rhombohedral perovskite GaLaO3 by PET-MAD-S 1.6+D3(BJ) (machine-learned potential) (remark: without LO-TO splitting) -> highest zone-center phonon frequency 716 cm⁻¹
rutile vanadium dioxide by DFT (PBE) (remark: without LO-TO splitting) -> highest zone-center phonon frequency 662 cm⁻¹ [measured: VO2 (low-temperature phase, P21/c): highest zone-centre phonon 710 cm⁻¹ (infrared-active, E perpendicular to a_m, infrared spectroscopy)]
monoclinic ordered GeS0.5Se1.5 (space group C2, #5) by SevenNet-0 (machine-learned potential) (remark: without LO-TO splitting) -> highest zone-center phonon frequency 328 cm⁻¹
trigonal tellurium by revPBE+D3(BJ) (remark: without LO-TO splitting) -> highest zone-center phonon frequency 128 cm⁻¹ [measured: highest zone-centre phonon 141 cm⁻¹ (Raman at room temperature)]
tetradymite-type Sb2SeTe2 (space group R-3m, #166) by SevenNet-0+D3(BJ) (machine-learned potential) (remark: without LO-TO splitting) -> highest zone-center phonon frequency 176 cm⁻¹ [measured: highest zone-centre phonon 168 cm⁻¹ (rhombohedral tetradymite-type, 300 K, polarised micro-Raman)]
rock-salt HfN (space group Fm-3m) by LAK (remark: without LO-TO splitting) -> highest zone-center phonon frequency 488 cm⁻¹
orthorhombic Au12Sn3Sb (space group Pmm2, #25) by MACE-MPA-0 (machine-learned potential) (remark: without LO-TO splitting) -> highest zone-center phonon frequency 115 cm⁻¹
wurtzite InSb (space group P63mc) by DFT (r2SCAN) (remark: without LO-TO splitting) -> highest zone-center phonon frequency 176 cm⁻¹ [measured: InSb (zincblende, F-43m): highest zone-centre phonon 179.6 cm⁻¹ (300 K, polarized micro-Raman)]
monoclinic Sc5InN6 (space group C2/m, #12) by PET-MAD-S 1.6 (machine-learned potential) (remark: without LO-TO splitting) -> highest zone-center phonon frequency 620 cm⁻¹
rhombohedral ordered Mg0.5Zn0.5O (space group R-3m, #166), +2% uniaxial strain along [0001], other dimensions held by DFT (r2SCAN) (remark: without LO-TO splitting) -> highest zone-center phonon frequency 623 cm⁻¹
monoclinic CaMgZn4As4 (space group P2/m, #10) by PET-OMAD-S (machine-learned potential) (remark: without LO-TO splitting) -> highest zone-center phonon frequency 237 cm⁻¹
tetragonal ordered Sn0.1Si0.4Ge0.5 (space group I-4m2, #119), -3.6% biaxial strain in the (001) plane, other dimensions held by GFN1-xTB (tight binding) (remark: without LO-TO splitting) -> highest zone-center phonon frequency 399 cm⁻¹
W2Ta (space group P-3m1) by DFT (PBE) (remark: without LO-TO splitting) -> highest zone-center phonon frequency 187 cm⁻¹
half-Heusler yttrium palladium bismuthide by DFT (PBEsol) (remark: without LO-TO splitting) -> highest zone-center phonon frequency 163 cm⁻¹
tetragonal LiMgAs (space group P4/nmm, #129) by DFT (PBEsol) (remark: without LO-TO splitting) -> highest zone-center phonon frequency 421 cm⁻¹
tetragonal Zr2CN (space group P4/mmm, #123) by DFT (r2SCAN) (remark: without LO-TO splitting) -> highest zone-center phonon frequency 512 cm⁻¹
tetragonal Ge2ZrTiO6 (space group I4mm, #107) by SevenNet-l3i5 (machine-learned potential) (remark: without LO-TO splitting) -> highest zone-center phonon frequency 847 cm⁻¹
ZrTiO4 (space group C2/m), +1.5% biaxial strain in the (010) plane by DFT (PBEsol) (remark: without LO-TO splitting) -> highest zone-center phonon frequency 814 cm⁻¹ [measured: unstrained ZrTiO4 (zirconium titanate, Zr/Ti disordered, Pbcn): highest zone-centre phonon 790 cm⁻¹ (powder, Raman spectroscopy)]
hexagonal TiSiC2 (space group P63mc, #186) by PET-OMat-S (machine-learned potential) (remark: without LO-TO splitting) -> highest zone-center phonon frequency 780 cm⁻¹
rhombohedral Gd2GaAlO6 (space group R-3, #148) by DFT (PBE) (remark: without LO-TO splitting) -> highest zone-center phonon frequency 702 cm⁻¹
Zr5CuPb3 (space group P63/mcm), at 2 GPa by MACE-MPA-0 (machine-learned potential) (remark: without LO-TO splitting) -> highest zone-center phonon frequency 210 cm⁻¹
rhombohedral VTaNb2N4 (space group R-3m, #166) by MACE-MPA-0 (machine-learned potential) (remark: without LO-TO splitting) -> highest zone-center phonon frequency 513 cm⁻¹
orthorhombic Fe3Co2Ni7 (space group Pmm2, #25) by MACE-MPA-0 (machine-learned potential) (remark: without LO-TO splitting) -> highest zone-center phonon frequency 262 cm⁻¹
brookite (titanium dioxide), +3% biaxial strain in the (100) plane, other dimensions held by GFN1-xTB (tight binding) (remark: without LO-TO splitting) -> highest zone-center phonon frequency 683 cm⁻¹ [measured: unstrained TiO2 (rutile, P42/mnm): highest zone-centre phonon 826 cm⁻¹ (Raman)]